PBEsol run on RbIF2 [P63/mmc] (remark: without LO-TO splitting) finished: highest phonon wavenumber at q = 0 (without LO–TO splitting) = 466 1/cm
PET-MAD-S 1.6 (machine-learned potential) run on Cs2TeF4Cl2 [I4/mmm] finished: formation energy = -2.26 eV per atom
PBEsol run on Nb2Ru [P-3m1], at 4 GPa finished: density of states within about 0.2 eV of the Fermi energy = 0.485 states/eV per atom
MACE-MPA-0 (machine-learned potential) run on TaMn4Ru [F-43m], +2% biaxial strain in the (111) plane, other dimensions held (remark: without LO-TO splitting) finished: highest phonon wavenumber at q = 0 (without LO–TO splitting) = 145 1/cm
r2SCAN run on Mg2HfO4 [C2/m] finished: average nearest-neighbor distance at the 6-coordinate Hf site = 2.095 Å
optB86b-vdW run on Li2BaSiS4 [I-42m] finished: formation energy = -1.55 eV per atom
r2SCAN run on AgCuHgGeS4 [I-4] (remark: doubtful) finished: directionally averaged lattice thermal conductivity κ_L at 300 K = 0.989 W m-1 K-1, κ_L,c(300 K) = 0.733 W m-1 K-1, lattice thermal conductivity (κ_xx + κ_yy + κ_zz)/3 at 300 K with one isotope per element = 0.992 W m-1 K-1
r2SCAN run on Rb2PdHg2Cl8 [C2/m], +1.5% shear strain between [010] and [001] (remark: doubtful: two programs disagree under PBEsol) finished: maximum distance from Rb to its first-shell neighbors = 3.667 Å
EAM (force field) run on Ag5Cu3 [P4/mmm], +1.5% uniaxial strain along [110], other dimensions held (remark: without LO-TO splitting) finished: highest phonon wavenumber at q = 0 (without LO–TO splitting) = 231 1/cm
PBEsol run on InAl4Sb3As2 [R3m] finished: conduction-band effective mass = 0.09 m_0
r2SCAN run on β-PbO2 finished: cell volume per atom = 14.1 Å³/atom; vs observed: volume = 13.88 Å³/atom (diffraction)
r2SCAN run on V2Ni2GeSi [P4mm] finished: computed band gap E_g = 0.00 eV
PBEsol run on Zr8LiPdAg2 [I4/mmm] finished: cell volume per atom = 20.1 Å³/atom
optB88-vdW run on HgZn2Te3 [Imm2] finished: cell volume per atom = 31.5 Å³/atom
PET-OMat-S (machine-learned potential) run on ScInGa2N4 [Cm] finished: frequency of the highest optical mode at Γ in the computed cell = 618.3 1/cm
MACE-MPA-0 (machine-learned potential) run on Rb5AgO2Te [P4/mmm] finished: formation energy = -1.02 eV per atom
MACE-MPA-0 (machine-learned potential) run on B3 MgSe, -2.4% biaxial strain in the (111) plane finished: E_strain = 9.402 meV/atom, mean biaxial stress (tension positive) = -2.367 GPa
PET-OMat-S (machine-learned potential) run on LaTaO4 [I41/a], +1.2% biaxial strain in the (001) plane finished: lowest optical-branch frequency at the BZ center (negative for an imaginary mode) = 72.96 1/cm
WC run on In4P2AsSb [P3m1], -2% biaxial strain in the (0001) plane finished: computed band gap E_g = 0.00 eV
PET-OMAD-S (machine-learned potential) run on CaMgSn [P4/nmm] finished: stiffness matrix element C44 = 24.90 GPa, Poisson's ratio (Hill) = 0.233, longitudinal acoustic velocity (polycrystalline average) = 4.402 km/s, speed of sound (shear waves, polycrystal) = 2.598 km/s, Debye temperature from elastic constants = 286.8 K
BEEF-vdW run on InCu3S2 [C2/m] finished: formation energy = -0.22 eV per atom
PBEsol+D3(BJ) run on Li2CdSnS4 [I-42m], +3% biaxial strain in the (001) plane finished: cell volume per atom = 21.6 Å³/atom; vs observed: unstrained Li2CdSnS4 (Pmn21): volume = 22.48 Å³/atom (296 K, diffraction)
HSE06 run on In2Sb [P63/mmc], on the lattice of In2Bi finished: lowest optical-branch frequency at the BZ center (negative for an imaginary mode) = -32.62 1/cm
HSE06 run on CdInPSe [R3m] finished: lattice parameter a = 4.232 Å, unit-cell edge length c = 21.05 Å, density ρ = 5.145 g cm⁻³, mean NN distance = 2.576 Å, average bond length from Se to its 4 closest atoms = 2.659 Å